Computed values

Cd5 Mg1 S1 Se5 in R3, rhombohedral was studied in PET-MAD-S 1.6 (machine-learned potential), where its energy of formation equals -0.89 eV/atom.
Mg4 S1 Se4 Sn1 in R3m, rhombohedral was studied in PBEsol, where its volume equals 21.0 Å³/atom.
Al3 As2 In1 P1 Sb1 in Pm, monoclinic was studied in PET-MAD-S 1.6 (machine-learned potential), where its energy of formation equals -0.44 eV/atom.
Bi2 Ga7 P3 Sb2 in R3m, rhombohedral (in the In7P3Bi2Sb2 lattice) was studied in MS1, where its calculated band gap equals 0.00 eV.
Cs1 H2 Pt1 in Cmcm, orthorhombic (in the FrPtH2 lattice) was studied in HSE06 (remark: doubtful: the k-mesh, or the interpolation on it, may be too coarse), where its density of states within about 0.2 eV of the Fermi level equals 0.170 states/eV per atom.
Within rVV10, Cl1 F1 Pt1 Te1 in P-1, triclinic is found to have a calculated band gap of 1.31 eV.
wurtzite BAs in P63mc (at 12 GPa) was studied in PBEsol, where its calculated band gap equals 0.88 eV. In the lab, BAs (zincblende, F-43m) at ambient pressure shows a band gap of 1.83 eV (single crystal, UV-Vis transmission).
Within SCAN0, K1 Sb1 Zn1 in P-6m2, hexagonal is found to have a calculated smallest direct gap of 1.967 eV.
Within AM05, Cu6 Si1 Zn1 in P-6m2, hexagonal is found to have an energy of formation of -0.11 eV/atom.
Within PBEsol, MgCd4SSe4 in Imm2 is found to have a volume of 27.0 Å³/atom.
Cu1 Li1 Na1 P1 S4 in I-4, tetragonal was studied in LDA, where its static permittivity equals 8.8.
Cd3 Hg2 Mg1 Te6 in P3m1, trigonal was studied in PBEsol, where its bulk modulus equals 40 GPa.
C1 Hf2 N3 Nb2 in P-3m1, trigonal was studied in PBEsol, where its volume equals 11.1 Å³/atom.
Within r2SCAN, monoclinic WO3 in P2_1/c, monoclinic ([100] axis strained uniaxially by -1%) is found to have a uniaxial stress, positive in tension of 0.705 GPa.
Within r2SCAN, In3Al5P6As2 in R3m is found to have a hole mass (harmonic mean over directions) of 0.316 m_e.
Within HSE06, Si3GeN4 in Pm is found to have a mean electron mass of 0.43 m_e.
Fe1 La1 Mn1 Pb2 in I-4m2, tetragonal was studied in r2SCAN (remark: not the ground state), where its density of states within about 0.2 eV of the Fermi level equals 0.548 states/eV per atom, its spin polarisation near the Fermi level equals -52.18 % and its largest spin moment on one atom equals 4.113 μB.
Within HSE06, C40 TaGe2 is found to have an energy of formation of -0.28 eV/atom.
Pb2CdS2Se in P-3m1 was studied in HSE06, where its calculated smallest direct gap equals 1.294 eV.
As1 Mg4 N6 P1 in Cm, monoclinic was studied in HSE06, where its calculated smallest direct gap equals 5.025 eV.
Within PET-OMAD-S (machine-learned potential), Ba1 Ca1 Mo2 O8 in I-4, tetragonal is found to have a volume of 14.6 Å³/atom.
Within PBEsol, Ag1 In1 S3 Zn1 in Cm, monoclinic is found to have a lowest optical phonon at the zone centre (negative if imaginary) of 40.03 cm⁻¹.
Within PBEsol, Ca2C4N4Se3S in P1 is found to have a bulk modulus of 30 GPa.
Co2CuAl3 in C2/m was studied in MACE-MPA-0 (machine-learned potential), where its energy of formation equals -0.48 eV/atom.